Simulation summary

formula  symmetry  system  theory  remark  result  measured
hexagonal Hf4C2AsS  #187  -  revTPSS  -  formation energy -1.31 eV per atom  -
orthorhombic Cs3AsO4  #44  -  MACE-MPA-0+D3(BJ) (machine-learned potential)  -  lowest optical phonon at the zone centre (negative if imaginary) 52.14 cm⁻¹  -
rhombohedral Ge4SeF6  #146  -  hybrid DFT (HSE06)  -  computed smallest direct gap 3.520 eV  -
trigonal TiVMo2N4  #156  using the ZrVMo2N4 cell parameters  DFT (r2SCAN)  -  density of states within about 0.2 eV of the Fermi level 0.492 states/eV per atom  -
cubic YP  #225  -  DFT (PBEsol)  -  volume 22.0 Å³ per atom  volume = 22.57 Å³/atom (diffraction)
tetragonal BaCaBi  #129  -  hybrid DFT (HSE06)  -  computed band gap 0.00 eV  -
rhombohedral MgBiSeS  #160  -  hybrid DFT (HSE06)  -  density of states within about 0.2 eV of the Fermi level 0.252 states/eV per atom; mean Fermi velocity 7.235 10⁵ m/s  -
Hf4FeCu3  Pmmm  -  PET-OMat-S (machine-learned potential)  without LO-TO splitting  highest zone-center phonon 190 cm⁻¹  -
Fe5Co2Pd  R3m  -  MACE-MPA-0 (machine-learned potential)  -  bulk modulus 179 GPa  -
K2NiF4-type Ba2SnO4  -  at a pressure of 3 GPa  hybrid DFT (HSE06)  -  lattice constant a 4.117 Å; lattice constant c 13.16 Å; density 6.808 g/cm³; mean distance to the nearest neighbour 2.211 Å; mean distance from the Ba site to its first shell of neighbours 2.595 Å  Ba2SnO4 (I4/mmm): density = 6.4 g/cm³ (nanostructure, experimental, nanocrystalline powder, hydrostatic in toluene); Ba2SnO4 (K2MgF4 type, I4/mmm) at ambient pressure: a = 4.14, c = 13.295 Å
L12 TiIr3  Pm-3m  at 6 GPa  DFT (r2SCAN)  -  density of states within about 0.2 eV of the Fermi level 0.637 states/eV per atom; mean Fermi velocity 5.009 10⁵ m/s  -
Na2VS2F  C2/m  -  DFT (PBEsol)  -  volume 15.6 Å³ per atom  -
trigonal VPt2S6  #164  -  OFR2  doubtful: it includes the strain energy of another functional's geometry  formation energy -0.62 eV per atom  -
triclinic C6H12N2PdS4  #2  at a pressure of 4.5 GPa  EV93  doubtful  electron effective mass 1.40 electron masses  -
orthorhombic LiH2OCl  #51  -  DFT-LDA  -  bulk modulus 38 GPa  -
half-Heusler VCoGe  -  -  hybrid DFT (HSE06)  -  computed band gap 1.64 eV  -
triclinic Pb4Cd2O4BrCl3  #1  -1.5% isotropic strain within the (010) plane  hybrid DFT (HSE06)  -  computed band gap 3.30 eV  -
Ga2B2N3As  P3m1  -  r2SCAN+rVV10  -  formation energy -0.27 eV per atom  -
CsHSb2MoO9  P21/c  -  PET-OMat-S (machine-learned potential)  -  shear modulus (Hill average) 12.76 GPa; Young's modulus (Hill average) 33.18 GPa; Poisson's ratio (Hill average) 0.301; longitudinal speed of sound in a polycrystal 3.219 km/s; transverse speed of sound in a polycrystal 1.719 km/s; elastic Debye temperature 222.5 K  -
tetragonal AuCd4  #139  -  PET-MAD-S 1.6 (machine-learned potential)  -  lowest optical phonon at the zone centre (negative if imaginary) 21.30 cm⁻¹  -
orthorhombic MnBAsO  #26  at a pressure of 3 GPa  DFT (PBEsol)  -  lattice constant a 2.914 Å; lattice constant b 8.044 Å; lattice constant c 4.312 Å; density 5.148 g/cm³; mean distance to the nearest neighbour 1.839 Å; shortest distance from B to its first shell of neighbours 1.375 Å  -
trigonal BaYCu2Ga2  #164  [1-100] axis strained uniaxially by -1.2%  DFT (r2SCAN)  -  mean transverse strain 0.341 %  -
tetragonal Y3PdZn2  #123  [001] axis strained uniaxially by +1.2%  PET-OMat-S (machine-learned potential)  -  volume 22.6 Å³ per atom  -
orthorhombic MnAl6  -  -2.4% uniaxial deformation along [010], cell otherwise fixed  r2SCAN+rVV10  -  computed band gap 0.00 eV  unstrained MnAl6 (Cmcm): band gap = 0 eV (metallic, no gap)
SrMnSn3  Pm-3m  -  DFT (PBEsol)  not the ground state  formation energy -0.14 eV per atom  -
orthorhombic Ti4MoGeSi2  #44  +2.4% (001) biaxial strain, out-of-plane dimension fixed  DFT (r2SCAN)  -  density of states within about 0.2 eV of the Fermi level 0.597 states/eV per atom; mean in-plane stress, positive in tension 6.817 GPa  -
tetragonal NaAgGa2S4  #121  -  DFT (r2SCAN)  doubtful  hole mass (harmonic mean over directions) 1.085 m_e  -
orthorhombic Ag2SiO3  #19  [010] axis strained uniaxially by +0.8%  hybrid DFT (HSE06)  -  computed band gap 2.07 eV  -
tetragonal Nb5WCo4  #123  -  PET-OMat-S (machine-learned potential)  doubtful: it relaxed to a cell whose proportions differ from the given one's by over 8%  bulk modulus 176 GPa  -
Cs3In3P2  R-3m  -  PET-MAD-S 1.6 (machine-learned potential)  -  formation energy -0.17 eV per atom  -
orthorhombic Pd4AuCuSn2  #47  -4.5% isotropic strain within the (001) plane  r2SCAN+SOC  -  volume 15.7 Å³ per atom  -
tetragonal Cr4Ru  #87  -3% isotropic strain within the (100) plane  DFT (r2SCAN)  doubtful  longest distance from Ru to its first shell of neighbours 2.824 Å  -